Simulation summary

According to vdW-DF-cx, TaTe3 (tantalum telluride) (space group #63) has a density of 9.06 g/cm³, an energy above competing phases of -15 meV/atom and a states at Fermi level of 0.44 per eV per atom.
At the r2SCAN+rVV10 level, the (012) surface of cesium tellurate (Cs2TeO4) (space group #62) shows a surface energy of 0.35 J/m2.
At the DFT (r2SCAN) level, the (0001) surface of Ba2Ta15O32 (barium tantalum oxide) (space group #148) shows an adsorption energy of H by r2SCAN of -1.78 eV.
At the r2SCAN disordered spins level, Fe4CoSiB2 (space group #140) (transition: Curie) shows a mean-field Curie temperature from disordered spins of 966 K.
At the DFT (r2SCAN) level, TaVMo2B4 (tantalum vanadium molybdenum boride) (space group #8) shows a formation energy of -0.71 eV/atom.
According to DFT (r2SCAN), CrB-type niobium monoboride has a shear modulus of 210 GPa and a Young's modulus of 502 GPa.
According to DFT (r2SCAN), a dilute Ni solute in γ-pentaniobium trisilicide has a heat of solution of Ni of 0.13 eV, a heat of solution of Ni at saturation of 0.76 eV and a change of volume by one atom of Ni of -1.1 Å³.
According to r2SCAN+rVV10, Cd3Te2S (space group #9) has a formation energy of -0.59 eV/atom.
At the PBEsol, at the ground state's structure level, weberite-type La3TaO7 (space group Cmcm) shows an estimated depth of Ce³⁺'s 5d level below the conduction band of -0.01 eV.
At the G0W0@r2SCAN (with r2SCAN's spin-orbit coupling added) level, ilmenite-type zinc metatitanate shows a calculated excess of the least direct gap over the band gap by G0W0 with spin-orbit coupling of 0.02 eV.
According to DFT (r2SCAN), Sc2Mn3Ir intermetallic (space group #12) has a density of 7.59 g/cm³, an energy above competing phases of -22 meV/atom, a cohesive energy of 4.62 eV/atom and a states at Fermi level of 0.74 per eV per atom.
According to DFT (r2SCAN), TlAsO2 (space group Pbcm) has a volume of 18.9 Å³/atom.
At the a search for surface states (r2SCAN) level, wurtz-stannite Cu2HgSiS4 (remark: may differ on a face or cut of like energy) shows a calculated reach of empty surface states into the gap of 0.01 eV, a calculated reach of filled surface states into the gap of 0.00 eV and a calculated part of the gap that surface states fill of 0.01 eV.
At the DFT (r2SCAN) level, YSc2O4 (space group Pm) shows a bulk modulus of 166 GPa.
According to DFT (r2SCAN), the (11-26) surface of Hf2ZrFe9 intermetallic (space group #166) has a work function of 4.04 eV.
At the DFT (r2SCAN) level, the (0001) surface of Nb2AlB6 (niobium aluminum boride) (space group #191) shows a work function of 4.76 eV.
According to r2SCAN0, Sr23Ca8AgO32 (strontium calcium silver oxide) (space group #123) has a volume of 16.1 Å³/atom.
At the r2SCAN+rVV10 level, the (10-10) surface of La3MgBi5 intermetallic (space group #193) shows a work function of 3.90 eV.
At the r2SCAN+rVV10 level, silicon monoselenide (SiSe) (space group #36) shows a volume of 24.4 Å³/atom.
According to DFT-PBEsol, LaZnC (lanthanum zinc carbide) (space group #12) (compare: mixture) has a volume in PBEsol of 19.40 Å³ per atom, a formation energy in PBEsol of -0.218 eV per atom and a largest moment on an atom in PBEsol of 0.00 μB.
According to DFT (r2SCAN), ScIrGe (scandium iridium germanide) (space group #62) has a magnetic moment of 0.00 μB/atom.
At the the study of adsorption in BEEF-vdW (on RPBE's structures) level, the (11-23) surface of Au6Zn8Sn intermetallic (space group #148) shows a spread of the adsorption energy of OH over BEEF-vdW's ensemble of 0.30 eV, a spread of the adsorption energy of Cl over BEEF-vdW's ensemble of 0.21 eV and a spread of the adsorption energy of Cl less that of OH over BEEF-vdW's ensemble of 0.13 eV.
According to DD-r2SCANH with spin-orbit coupling, Ti3Sn2O10 (titanium tin oxide) (space group #35) has a calculated band gap of 3.83 eV.
At the r2SCAN+rVV10 level, Mg2ZnP2 (space group P3m1) shows a formation energy of -0.63 eV/atom.
According to DFT (r2SCAN), Na2OsO5 (sodium osmium oxide) (space group #14) has a bulk modulus of 37 GPa.
According to hybrid DFT (HSE06), γ-germanium nitride has a calculated band gap of 3.48 eV.
According to r2SCAN+rVV10, stannite Cu2ZnSiTe4 has a density of 5.79 g/cm³, an energy above competing phases of 11 meV/atom and a cohesive energy of 3.29 eV/atom. Measurements on it find a density of 5.77 g/cm³ (stannite, 300 K, X-ray).
According to r2SCAN (on a learned potential's structures, which DFT didn't relax again where its forces were small, with any size correction from that potential's own relaxations), La3In5O12 (lanthanum indium oxide) (space group #230) has a migration barrier for interstitial Cu along the easiest path of 0.771 eV.
At the DFT-PBEsol level, Nb8Ni2PdSb4 (niobium nickel palladium antimonide) (space group #121) shows a magnetic moment of 0.00 μB/atom.
According to DFT (r2SCAN), LaHf15N8 (lanthanum hafnium nitride) (space group #44) has a density of 12.78 g/cm³, an energy above competing phases of 110 meV/atom, a cohesive energy of 6.98 eV/atom and a states at Fermi level of 0.44 per eV per atom.
According to evGW0, GaAl2N3 (gallium aluminum nitride) (space group #8) has a calculated band gap of 5.42 eV. Measurements on GaAl2N3 (alloy, P63mc) find a band gap of 4.87 eV (film, optical transmittance and reflectance).
According to DFT (r2SCAN), scheelite hafnium germanate has a formation energy of -2.84 eV/atom.